1. In3Al2N3Sb2 (Imm2): HSE06 hybrid DFT calculated bandgap 0.00 eV
2. Al4As6BGa (P3m1): HSE06 hybrid DFT calculated bandgap 0.91 eV
3. titanium tritelluride (TiTe3) (P21/m): r2SCAN+rVV10 calculated bandgap 0.00 eV
4. ScPt2Zn (P4/mmm): r2SCAN meta-GGA calculated bandgap 0.00 eV
5. Hf4Zr4CN (C2/m): HSE06 hybrid DFT calculated bandgap 0.00 eV
6. CaPt4Sb4Sr (P4mm): HSE06 hybrid DFT calculated bandgap 0.00 eV
7. AlN5Sc4 (I4/m): HSE06 hybrid DFT calculated bandgap 1.31 eV
8. TiOsPb (Cmcm), on the lattice of TiFePb: DFT (PBEsol) calculated bandgap 0.00 eV
9. silver tetrathiophosphate (Ag3PS4) (Pmn21), +6.75% shear strain between [001] and [010]: B3LYP calculated bandgap 2.59 eV; vs measured: unstrained Ag3PS4 (Pmn21): optical gap 2.43 eV (at room temperature, by diffuse reflectance)
10. CTi2Zr (P63/mmc): OFR2 calculated bandgap 0.00 eV
11. Cl6PtSr (R-3m): DFT (PBEsol) calculated bandgap 1.39 eV
12. Co3Au3Ag2 (Pm), on the lattice of Co3Au3In2: HSE06 hybrid DFT calculated bandgap 0.00 eV
13. CuBC4N4 (P-43m), -2% biaxial strain in the (110) plane: HSE06 hybrid DFT calculated bandgap 4.77 eV
14. Mo3CrAl2C2 (P3m1), +6.75% shear strain between [1-100] and [11-20]: TPSS calculated bandgap 0.00 eV
15. C16H8Br8GaS4Se8 (C2/c), +1% uniaxial strain along [001]: HSE06+D3(BJ) calculated bandgap 0.00 eV
16. C14H16Cl2N2O6 (P-1), +1.2% biaxial strain in the (100) plane: HSE06+D3(BJ) calculated bandgap 2.46 eV